DFT results

Task: estimate the LDA result for V₃Te (Pm3̄m).
Answer: formation energy 0.0 eV/atom

Q: What does PBEsol give for AlBN2 (Pmc21) (-0.5% biaxial strain in the (001) plane)?
A: The energy relative to the unstrained cell is 0.758 meV/atom and the mean in-plane stress, positive in tension is -2.924 GPa.

Task: estimate the PBEsol+D3(BJ) result for In2SnPb (I-4m2) (-2% uniaxial strain along [010]).
Answer: density of states within about 0.2 eV of the Fermi level 0.533 states/eV per atom

Q: What does PET-OMAD-S (machine-learned potential) give for Pb₃Sn₂S₄Se (R3m) (under biaxial strain of -1.6% in the (0001) plane)?
A: The energy relative to the unstrained cell is 2.139 meV/atom and the mean in-plane stress, positive in tension is -0.847 GPa.

Q: What does rVV10 give for Pb₅S₃Te₂ (I4̄m2)?
A: The volume is 36 Å³/atom.

Q: What does GAM give for KIrSe₂ (R3̄m)?
A: The mean electron effective mass is 0.33 m_e.

Q: What does MS0 give for LaO₂ (C2/m) (remark: doubtful: it includes the strain energy of another functional's geometry)?
A: The formation energy is -3.2 eV/atom.

Task: estimate the r2SCAN result for BaSbAs (Amm2) (at a pressure of 1.5 GPa).
Answer: lattice constant a 4.449 Å, lattice constant b 19.45 Å, lattice constant c 4.382 Å, density 5.849 g/cm³, mean distance to the nearest neighbour 2.949 Å and shortest distance from Sb to its first shell of neighbours 2.920 Å

Q: What does SCAN+rVV10 give for ZrAuGa (P6₃mc)?
A: The formation energy is -0.9 eV/atom.

Task: estimate the r2SCAN result for Ba2GeO4 (I4/mmm).
Answer: lowest optical phonon at the zone centre (negative if imaginary) 104.2 cm⁻¹, mean lattice thermal conductivity at 300 K 5.270 W/(m K), lattice thermal conductivity across the c axis at 300 K 6.061 W/(m K) and mean lattice thermal conductivity at 300 K with a single isotope of each element 5.286 W/(m K)

Q: What does r2SCAN+D3(BJ)-ATM give for TiSnO4 (I41md)?
A: The static dielectric constant is 83.

Task: estimate the SevenNet-l3i5 (machine-learned potential) result for ZnCuSi (F4̄3m).
Answer: shear modulus (Hill average) 20.33 GPa, Young's modulus (Hill average) 56.61 GPa, elastic constant C11 103.6 GPa, elastic constant C12 79.12 GPa, elastic constant C44 28.61 GPa and Poisson's ratio (Hill average) 0.392

Q: What does PBEsol give for CaAuAgGe₂ (F222)?
A: The volume is 20 Å³/atom.

Task: estimate the PBEsol result for Hf₂TiN₂ (R3m) (keeping the Hf₂ZrN₂ lattice).
Answer: calculated band gap 0.0 eV

Q: What does HSE06 give for CsLiHgF₆ (P3m1)?
A: The lowest optical phonon at the zone centre (negative if imaginary) is -580.8 cm⁻¹.

Task: estimate the HISS result for CaGeN (P4/nmm) (+3% uniaxial strain parallel to [001]).
Answer: density of states within about 0.2 eV of the Fermi level 0.138 states/eV per atom, energy relative to the unstrained cell 11.17 meV/atom and uniaxial stress, positive in tension 7.243 GPa

Q: What does r2SCAN+D3(BJ) give for Mg2AsSbO6 (R-3)?
A: The lowest optical phonon at the zone centre (negative if imaginary) is -157.2 cm⁻¹, the mean electronic relative permittivity is 4.771, the long-wavelength refractive index (mean over directions) is 2.184 and the birefringence (extraordinary less ordinary index) is 0.184.

Q: What does HSE06 give for AlB₄P₃As₂ (R3m)?
A: The calculated smallest direct gap is 2.493 eV.

Q: What does r2SCAN give for ZnY (Pm-3m) (on the lattice of MgY)?
A: The density of states within about 0.2 eV of the Fermi level is 0.892 states/eV per atom and the mean Fermi velocity is 4.261 10⁵ m/s.

Task: estimate the LDA result for NbMoCu₆ (P4/mmm).
Answer: calculated band gap 0.0 eV

Task: estimate the MACE-MPA-0 (machine-learned potential) result for La₂NiN₂ (I4/mmm).
Answer: lowest optical phonon at the zone centre (negative if imaginary) 92.94 cm⁻¹

Q: What does LDA give for mercury peroxide (HgO₂) (Pa3̄) (at a pressure of 15 GPa)?
A: The volume is 12 Å³/atom.
When HgO2 (Pbca) at ambient pressure is measured, the volume is 14.62 Å³/atom (diffraction).

Q: What does PBEsol give for Zr2HfN (P63/mmc)?
A: The lowest optical phonon at the zone centre (negative if imaginary) is 29.49 cm⁻¹.

Q: What does PBEsol give for CsCaP (P4/nmm) (remark: without LO-TO splitting)?
A: The highest zone-center phonon frequency is 244 cm-1.